DFT results

HSEsol gives a strontium substitutional on barium (Sr_Ba) in BaLaTi2O6 in No. 123 (substituted fraction x = 1/4) a density of states within about 0.4 eV of the Fermi level of 0.209 states/eV per atom.
r2SCAN+rVV10 gives Ag2ZnCoTeO6 in No. 5 (remark: doubtful: it includes the strain energy of another functional's geometry) an energy of mixing from Ag2Zn2TeO6 and Ag2Co2TeO6 in the C2/m structure of -0.016 meV/atom.
LDA gives Mg2Cd3Se2Te3(100) surface in No. 44 (t_film = 6.7 Å) (remark: doubtful: the cells may differ in a second way, such as a distortion that only some of them made, so their differences needn't come from the stated change) an ionization potential of 5.50 eV.
PBEsol gives a (010) film of Sc2Ni2Zn (ca. 8 Å thick, in the ordered crystal's own setting) a theoretical band gap of 0.00 eV.
HSE06 predicts that a neutral zirconium antisite on the titanium site (Zr_Ti) (site 3 of 5) in Zr2Ti6Si7Ge in No. 8 (32 atoms per supercell) has a density of states within about 0.4 eV of the Fermi level of 0.259 states/eV per atom.
HSE06 predicts that Ti2WGe2 in No. 127 has a theoretical band gap of 0.00 eV.
PET-OMat-S (machine-learned potential) gives neutral neon at an interstitial site (Ne_i) in RbGaSbH in No. 156 (36-atom supercell, elemental reference states) a formation energy of 0.86 eV.
HSE12s predicts that Ag2HgGeTe4(100) surface in No. 121 (t_film = 12.7 Å) has an electron affinity of 4.75 eV.
PET-OMat-S (machine-learned potential) gives a germanium substitutional on tantalum (Ge_Ta) in monoclinic Ba2BiTaO6 (substituted fraction x = 1/4) a substitution energy of 5.67 eV.
HSE06 gives SrCrF6(11-20) surface in No. 166 (t_film = 3.6 Å) a largest spin moment on one atom of 1.957 μB.
HSE06 predicts that the neutral nitrogen vacancy (V_N) (site 7 of 8) in In2GaAl5N8 in No. 8 (32 atoms per supercell) has a theoretical widest gap near the Fermi level of 2.386 eV and a theoretical gap between filled and empty levels of 0.000 eV.
PBEsol predicts that Hf4IrCo3 in No. 166 has a density of states within about 0.4 eV of the Fermi level of 0.924 states/eV per atom, a spin polarisation near the Fermi level of -8.50 % and a largest spin moment on one atom of 0.801 μB.
r2SCAN gives ZrTi6Sn2Si2 in No. 160 a density of states within about 0.4 eV of the Fermi level of 0.936 states/eV per atom and an energy of mixing from ZrTi6Sn4 and ZrTi6Si4 in the R-3m structure of 48.94 meV/atom.
DD-r2SCANH predicts that ZrGeO4 in No. 15 has a theoretical widest gap near the Fermi level of 6.485 eV and a theoretical gap between filled and empty levels of 6.485 eV.
r2SCAN predicts that ordered Cd0.5Hg0.5O(11-20) surface in No. 166 (t_film = 3.5 Å) has an ionization potential of 5.99 eV.
B3LYP gives tetragonal SrTiO3 a theoretical widest gap near the Fermi level of 3.639 eV and a theoretical gap between filled and empty levels of 3.639 eV. In the lab, SrTiO3 (I4/mcm) shows a band gap of 3.22 eV (perovskite, single crystal, 8 K, photoluminescence).